First-principles data

According to r2SCAN+U, by a search for non-collinear orders, MoNaO2 in R-3m, rhombohedral has a net moment with spins free to turn of 0.00 μB per formula unit.
At the HSE06 with spin-orbit coupling level, BiHgLiSnSr2 in P3m1, trigonal shows a band gap by HSE06 with spin-orbit coupling of 0.00 eV.
According to DFT (r2SCAN), Mn2CuAl in P4/mmm has a largest atomic moment of 3.64 μB, a magnetisation of 0.00 T, a size of the spin polarisation at Fermi level of 0.00 % and a lead of parallel spins over the best other order of -38 meV per magnetic atom.
According to DFT (r2SCAN), orthorhombic beryllium silicon nitride in Pna21, orthorhombic has a net moment of 0.0 μB per atom.
According to DFT (r2SCAN), aluminum phosphate (AlPO4) in Cmcm, orthorhombic has an electronic permittivity by r2SCAN of 2.81. When AlPO4 (P3221) is measured, the electronic permittivity is 2.32 (in the basal plane, optical value quoted from Weber's handbook).
At the DFT (r2SCAN) level, Co3IrMn2 in C2/m, monoclinic (no spin) shows an energy of formation of 0.3 eV per atom.
At the TASK level, Ca2In2O5 in Pnma shows a calculated band gap of 2.8 eV.
According to DFT (r2SCAN), Fe8Pd9Pt9 in P4/m has a self-consistent anisotropy field in r2SCAN of 11.8 T, a self-consistent magnetic hardness κ in r2SCAN of 2.42, a self-consistent bound on the energy product in r2SCAN of 201 kJ/m³ and a magnetisation μ0M in r2SCAN of 1.00 T.
According to hybrid DFT (HSE06), Hg5Pd3Te in Pnma, orthorhombic has a calculated band gap of 0.0 eV.
According to r2SCAN+rVV10, ScTi4P5 in R-3m has a density of 4.06 g/cm³, an energy above competing phases of 33 meV/atom, a cohesive energy of 5.54 eV/atom and a states at Fermi level of 0.58 per eV per atom.
According to DFT (r2SCAN), Ga2GeNi3 in Imma, orthorhombic has a density of 7.77 g/cm³, an energy above competing phases of -12 meV/atom, a cohesive energy of 4.29 eV/atom and a states at Fermi level of 0.48 per eV per atom.
At the r2SCAN+U level, GdMo16O44 in P1 shows a calculated band gap of 0.7 eV.
At the DFT (r2SCAN) level, CrGaMoTe4 in R3m, rhombohedral shows an energy of formation of -0.3 eV per atom.
At the DFT (r2SCAN) level, BiPt2Sc5 in I4/mcm, tetragonal shows a calculated band gap of 0.0 eV.
At the r2SCAN+U, by a search for non-collinear orders level, FeLiMnO3 in Cm, monoclinic shows a net moment with spins free to turn of 0.00 μB per formula unit.
At the r2SCAN+rVV10 level, F2NbTe in R-3, rhombohedral shows an energy of formation of -2.1 eV per atom.
At the G0W0@r2SCAN level, BaO9S3 in P2/c, monoclinic shows a least direct gap by G0W0 from r2SCAN of 7.17 eV and an excess of the least direct gap over the band gap by G0W0 from r2SCAN of 0.05 eV.
According to DFT (r2SCAN), C6LaMn3Th2 in Amm2, orthorhombic has a largest atomic moment of 2.64 μB, a magnetisation of 0.55 T, a size of the spin polarisation at Fermi level of 48 % and a lead of parallel spins over the best other order of 8 meV per magnetic atom.
At the r2SCANh level, magnesium antimonide (Mg3Sb2) in P42/nmc, tetragonal shows a net moment of 0.0 μB per atom.
According to DFT (r2SCAN), HfFeZn2 in P3m1 (remark: the magnetic order is undecided) has a net moment of 0.4 μB per atom.
At the r2SCAN+DMFT at 600 K with a fixed double counting level, FeNiB in P4/nbm (double counting: fixed, bands: r2scan, kelvin: 600) shows a magnetic ions' share of the states at the poorer edge of the gap by DMFT, taken as 0 if there is no gap or a wide band sets it of 0.00 %.
At the r2SCAN+U level, In2NiO5 in C2/c, monoclinic shows a net moment of 0.0 μB per atom.
At the r2SCAN+rVV10 level, zirconium tetrabromide (ZrBr4) in P2/c, monoclinic shows a shear modulus of 8 GPa and a Young's modulus of 19 GPa.
At the DFT (r2SCAN) level, F8MnZr in Cmmm, orthorhombic shows a shear modulus of 44 GPa and a Young's modulus of 105 GPa.